DFT results

Calculations on Mn3Co6Ga2Sn (#164) (uniaxial [0001] strain of -1.2%) with PBEsol yield a near-Fermi-level density of states (DOS, window half-width ≈ 0.4 eV) of 0.545 states/eV per atom, a maximum site-projected spin moment of 2.845 Bohr magnetons, an elastic strain energy of 1.828 meV per atom and a longitudinal stress in uniaxial tension (+) or compression (−) of -4.302 GPa.

With LDA, we obtain for Ti3AlC2 (P63/mmc) (+3% uniaxial strain along [11-20], other dimensions held) a near-Fermi-level density of states (DOS, window half-width ≈ 0.4 eV) of 0.334 states/eV per atom.

Calculations on Fe4Co3Ni (#229) with r²SCAN yield a near-Fermi-level density of states (DOS, window half-width ≈ 0.4 eV) of 0.685 states/eV per atom, a DOS spin polarization near EF of -58.85 % and a maximum site-projected spin moment of 3.049 Bohr magnetons.

With r²SCAN, we obtain for Ti3P-type Ta3Si (uniaxial [001] strain of -1.6%) a near-Fermi-level density of states (DOS, window half-width ≈ 0.4 eV) of 0.557 states/eV per atom, an elastic strain energy of 3.681 meV per atom and a longitudinal stress in uniaxial tension (+) or compression (−) of -4.262 GPa.

Calculations on TiZr2TaSe8 (C2/m) (-0.75% biaxial strain in the (100) plane) with GFN1-xTB (tight binding) (remark: doubtful: it relaxed to a cell whose proportions differ from the given one's by over 8%) yield a near-Fermi-level density of states (DOS, window half-width ≈ 0.4 eV) of 0.710 states/eV per atom, an elastic strain energy of 0.632 meV per atom and an average of the two in-plane principal stresses (tension taken as positive) of -0.752 GPa.

With PBE+D3(BJ), we obtain for ReSSe (P3m1) a near-Fermi-level density of states (DOS, window half-width ≈ 0.4 eV) of 0.685 states/eV per atom, a G_VRH of 35.02 GPa, a Hill-averaged Young's modulus of 84.94 GPa, a c11 of 128.5 GPa, a c12 of 2.01 GPa and a c13 of 29.61 GPa.

Calculations on B35 iron monogermanide (moments aligned ferromagnetically) with TPSS yield a near-Fermi-level density of states (DOS, window half-width ≈ 0.4 eV) of 0.753 states/eV per atom, a DOS spin polarization near EF of -44.16 % and a maximum site-projected spin moment of 1.444 Bohr magnetons. Experimentally, FeGe (B35-type hexagonal kagome (CoSn type), P6/mmm) has an ordered moment of 1.5 μB (single crystal, for Fe, neutron scattering).

Calculations on EuSi2 (P4132) with rSCAN yield a near-Fermi-level density of states (DOS, window half-width ≈ 0.4 eV) of 0.973 states/eV per atom, a DOS spin polarization near EF of 88.27 % and a maximum site-projected spin moment of 6.508 Bohr magnetons.